How well do first-principles methods describe UCoAl4 (P-62m)?

### Lattice constant c
| source | value | notes |
|---|---|---|
| GGA-PBEsol | 4.06 Å | calculated |
| lab | 4.114 Å | 293 K, diffraction |

### Lattice constant a
| source | value | notes |
|---|---|---|
| GGA-PBEsol | 9.043 Å | calculated |
| lab | 9.161 Å | 293 K, diffraction |

### Volume
| source | value | notes |
|---|---|---|
| MACE-MPA-0 (machine-learned potential) | 16.45 Å³/atom | calculated |
| r²SCAN | 16.46 Å³/atom | calculated |
| GGA-PBEsol | 15.97 Å³/atom | calculated |
| lab | 16.61 Å³/atom | 293 K, diffraction |